Simulation summary

At the DFT-r2SCAN level, a 2D sheet of AlCl3 shows a lattice constant a of 5.945 Å, a mean distance to the nearest neighbour of 2.323 Å, a height between the outermost atoms of 2.651 Å, a shortest distance from Cl to its first shell of neighbours of 2.323 Å and a longest distance from Cl to its first shell of neighbours of 2.323 Å.

At the r2SCAN+rVV10 level, SnZnO2 (space group No. 99) shows a lattice constant a of 3.820 Å, a density of 5.382 g/cm³ and a mean distance to the nearest neighbour of 2.044 Å.

According to PBE+D3(BJ), InVP2Br2 (space group No. 187) (-1% biaxial strain in the (0001) plane) has a lattice constant a of 3.630 Å, a lattice constant c of 11.78 Å, a density of 4.787 g/cm³, a mean distance to the nearest neighbour of 2.599 Å, a shortest distance from In to its first shell of neighbours of 2.908 Å and a longest distance from In to its first shell of neighbours of 2.908 Å.

At the DFT-PBEsol level, Mg3Zn5S4Se4 (space group No. 6) shows a lattice constant a of 9.450 Å, a lattice constant b of 3.953 Å, a lattice constant c of 9.454 Å, a density of 3.973 g/cm³, a mean distance to the nearest neighbour of 2.385 Å and a β of the conventional cell of 92.90 °.

According to DFT-PBE, EuTa2O6 (space group P4/mmm) (-1.6% biaxial strain in the (001) plane) has a lattice constant a of 3.904 Å, a lattice constant c of 8.085 Å, a density of 8.220 g/cm³, a mean distance to the nearest neighbour of 2.052 Å, a shortest distance from O to its first shell of neighbours of 1.926 Å and a longest distance from O to its first shell of neighbours of 2.116 Å.

At the DFT-PBEsol level, PbCrSi (space group C2) shows a lattice constant a of 4.762 Å, a lattice constant b of 11.08 Å, a lattice constant c of 6.469 Å, a density of 8.531 g/cm³, a mean distance to the nearest neighbour of 2.569 Å and a β of the conventional cell of 100.5 °.

At the PBE+D3(BJ) level, HfSn3Se8 (space group No. 164) (-1.2% biaxial strain in the (0001) plane) shows a lattice constant a of 7.545 Å, a lattice constant c of 6.104 Å, a density of 6.435 g/cm³, a mean distance to the nearest neighbour of 2.690 Å, a shortest distance from Sn to its first shell of neighbours of 2.701 Å and a longest distance from Sn to its first shell of neighbours of 2.732 Å.

According to DFT-PBE, GeSiO4 (space group No. 164) (at 2 GPa) has a lattice constant a of 5.409 Å, a lattice constant c of 8.947 Å, a density of 2.413 g/cm³, a mean distance to the nearest neighbour of 1.652 Å, a shortest distance from Si to its first shell of neighbours of 1.611 Å and a longest distance from Si to its first shell of neighbours of 1.636 Å.

According to DFT-PBEsol, CuInC2O6 (space group R-3) (at 1.5 GPa) has a lattice constant a of 4.778 Å, a lattice constant c of 15.42 Å, a density of 4.876 g/cm³, a mean distance to the nearest neighbour of 1.473 Å, a shortest distance from C to its first shell of neighbours of 1.296 Å and a longest distance from C to its first shell of neighbours of 1.296 Å.

According to DFT-PBEsol, a 2D sheet of CuAlTe2 has a lattice constant a of 4.044 Å, a mean distance to the nearest neighbour of 2.651 Å, a height between the outermost atoms of 3.428 Å, a shortest distance from Al to its first shell of neighbours of 2.651 Å and a longest distance from Al to its first shell of neighbours of 2.860 Å.

At the DFT-PBE level, Sn2CSe6 (space group No. 21) (at 3 GPa) shows a lattice constant a of 6.071 Å, a lattice constant b of 12.90 Å, a lattice constant c of 7.211 Å, a density of 4.253 g/cm³, a mean distance to the nearest neighbour of 2.239 Å and a shortest distance from C to its first shell of neighbours of 1.981 Å.

According to PBE+D3(BJ), Hg2NBr (space group R3m) (at 8 GPa) has a lattice constant a of 3.746 Å, a lattice constant c of 20.89 Å, a density of 9.717 g/cm³, a mean distance to the nearest neighbour of 2.291 Å, a shortest distance from Br to its first shell of neighbours of 2.777 Å and a longest distance from Br to its first shell of neighbours of 2.777 Å.

According to DFT-PBE, Hg3S2Se (space group No. 156) (at 6 GPa) has a lattice constant a of 4.159 Å, a lattice constant c of 10.23 Å, a density of 8.072 g/cm³, a mean distance to the nearest neighbour of 2.531 Å, a shortest distance from Hg to its first shell of neighbours of 2.501 Å and a longest distance from Hg to its first shell of neighbours of 2.620 Å.

According to DFT-PBE, NiPtGeSi (space group Pm) has a lattice constant a of 5.491 Å, a lattice constant b of 3.567 Å, a lattice constant c of 5.998 Å, a density of 10.02 g/cm³, a mean distance to the nearest neighbour of 2.400 Å and a β of the conventional cell of 90.29 °.

At the DFT-r2SCAN level, PtSn4 (space group Ccce) shows a lattice constant a of 6.469 Å, a lattice constant b of 11.53 Å, a lattice constant c of 6.436 Å, a density of 9.273 g/cm³, a mean distance to the nearest neighbour of 2.801 Å and a shortest distance from Sn to its first shell of neighbours of 2.801 Å. Experimentally, it has a = 6.404, b = 11.309, c = 6.365 Å (single crystal, 100 K, single-crystal X-ray diffraction, on the paper's own axes).

According to DFT-PBEsol, Ti2WNiSi4 (space group No. 6) has a lattice constant a of 4.841 Å, a lattice constant b of 3.697 Å, a lattice constant c of 6.179 Å, a density of 6.847 g/cm³, a mean distance to the nearest neighbour of 2.377 Å and a β of the conventional cell of 98.91 °.

According to DFT-PBE, Sc2In2AlN5 (space group No. 44) has a lattice constant a of 3.179 Å, a lattice constant b of 4.587 Å, a lattice constant c of 15.92 Å, a density of 5.962 g/cm³, a mean distance to the nearest neighbour of 2.201 Å and a shortest distance from In to its first shell of neighbours of 2.263 Å.

At the DFT-PBE level, Bi3SbSeTe5 (space group No. 8) shows a lattice constant a of 21.44 Å, a lattice constant b of 4.380 Å, a lattice constant c of 7.577 Å, a density of 6.897 g/cm³, a mean distance to the nearest neighbour of 3.017 Å and a β of the conventional cell of 97.36 °.

According to DFT-PBEsol, ZrTaW4N6 (space group No. 156) (+1% biaxial strain in the (0001) plane) has a lattice constant a of 2.952 Å, a lattice constant c of 16.62 Å, a density of 14.45 g/cm³, a mean distance to the nearest neighbour of 2.163 Å, a shortest distance from Ta to its first shell of neighbours of 2.203 Å and a longest distance from Ta to its first shell of neighbours of 2.206 Å.

According to DFT-PBEsol, IrCo3GeSi3 (space group No. 146) (at 4.5 GPa) has a lattice constant a of 6.338 Å, a lattice constant c of 7.873 Å, a density of 9.567 g/cm³, a mean distance to the nearest neighbour of 2.336 Å, a shortest distance from Si to its first shell of neighbours of 2.325 Å and a longest distance from Si to its first shell of neighbours of 2.913 Å.

At the DFT-PBEsol level, In2Ga2As3Sb (space group R3m) (-1.5% uniaxial strain along [0001]) shows a lattice constant a of 4.243 Å, a lattice constant c of 41.12 Å, a density of 5.561 g/cm³, a mean distance to the nearest neighbour of 2.532 Å, a shortest distance from As to its first shell of neighbours of 2.445 Å and a longest distance from As to its first shell of neighbours of 2.605 Å.

According to DFT-PBEsol, AlB2-type TiB2 (space group No. 191) (at 8 GPa) has a lattice constant a of 2.993 Å, a lattice constant c of 3.147 Å, a density of 4.726 g/cm³, a mean distance to the nearest neighbour of 1.931 Å, a shortest distance from B to its first shell of neighbours of 1.728 Å and a longest distance from B to its first shell of neighbours of 1.728 Å. Experiment gives TiB2 (C32, P6/mmm) at ambient pressure a = 3.02, c = 3.21 Å. Experiment gives TiB2 (hexagonal, hP3, P6/mmm) at ambient pressure a density of 4.5 g/cm³.

According to DFT-r2SCAN, a 2D sheet of GeSb2STe3 has a lattice constant a of 4.150 Å, a mean distance to the nearest neighbour of 2.876 Å, a height between the outermost atoms of 10.90 Å, a shortest distance from S to its first shell of neighbours of 2.700 Å and a longest distance from S to its first shell of neighbours of 2.700 Å.

According to DFT-r2SCAN, GeSi7C8 (space group No. 156) (-1% uniaxial strain along [0001]) has a lattice constant a of 3.099 Å, a lattice constant c of 20.08 Å, a density of 3.632 g/cm³, a mean distance to the nearest neighbour of 1.880 Å, a shortest distance from Ge to its first shell of neighbours of 1.920 Å and a longest distance from Ge to its first shell of neighbours of 1.976 Å.

According to PBE+U, NaCoGeO4 (space group No. 180) has a lattice constant a of 6.015 Å and a lattice constant c of 10.38 Å.

At the DFT-PBE level, CaHfO2Se (space group No. 38) (at 10 GPa) shows a lattice constant a of 5.167 Å, a lattice constant b of 5.698 Å, a lattice constant c of 5.686 Å, a density of 6.538 g/cm³ and a mean distance to the nearest neighbour of 2.293 Å.

At the DFT-PBEsol level, Mn3SnC (space group Pm-3m) (+2.4% biaxial strain in the (111) plane) shows a lattice constant a of 3.880 Å, a density of 8.414 g/cm³, a mean distance to the nearest neighbour of 2.093 Å, a shortest distance from Mn to its first shell of neighbours of 1.940 Å, a longest distance from Mn to its first shell of neighbours of 1.940 Å and a strain normal to the (111) plane of -1.920 %. Experiment gives unstrained Mn3SnC (cubic antiperovskite, Pm-3m) a = 3.996 Å (300 K, neutron powder diffraction).

At the DFT (LDA) level, Mg2CdZnO4 (space group P3m1) (at 3 GPa) shows a lattice constant a of 3.260 Å, a lattice constant c of 10.61 Å, a density of 4.940 g/cm³, a mean distance to the nearest neighbour of 1.958 Å, a shortest distance from Zn to its first shell of neighbours of 1.928 Å and a longest distance from Zn to its first shell of neighbours of 1.972 Å.

At the DFT-PBEsol level, Ge3Si3N8 (space group Imm2) (-1.5% biaxial strain in the (001) plane) shows a lattice constant a of 5.567 Å, a lattice constant b of 5.590 Å, a lattice constant c of 8.109 Å, a density of 5.452 g/cm³, a mean distance to the nearest neighbour of 1.851 Å and a shortest distance from Ge to its first shell of neighbours of 1.852 Å.

At the r2SCAN+rVV10 level, In2B3N3As2 (space group No. 160) (at 1.5 GPa) shows a lattice constant a of 2.997 Å, a lattice constant c of 48.79 Å, a density of 5.957 g/cm³, a mean distance to the nearest neighbour of 1.814 Å, a shortest distance from B to its first shell of neighbours of 1.497 Å and a longest distance from B to its first shell of neighbours of 1.810 Å.

According to DFT-PBE, NiAs-type MnSe (+1% uniaxial strain along [1-100]) has a lattice constant a of 3.814 Å, a lattice constant c of 6.159 Å, a density of 5.770 g/cm³, a mean distance to the nearest neighbour of 2.676 Å, a shortest distance from Se to its first shell of neighbours of 2.676 Å and a longest distance from Se to its first shell of neighbours of 2.691 Å. Measurements on unstrained MnSe (Fm-3m) find a density of 5.55 g/cm³ (288 K). Measurements on unstrained MnSe (NiAs type, P63/mmc) find a = 3.87, c = 6.3 Å (powder, 4.2 K, neutron diffraction).

According to DFT-PBEsol, PbMnAs2 (space group No. 160) (at 4 GPa) has a lattice constant a of 4.079 Å, a lattice constant c of 20.14 Å, a density of 7.075 g/cm³ and a mean distance to the nearest neighbour of 2.426 Å.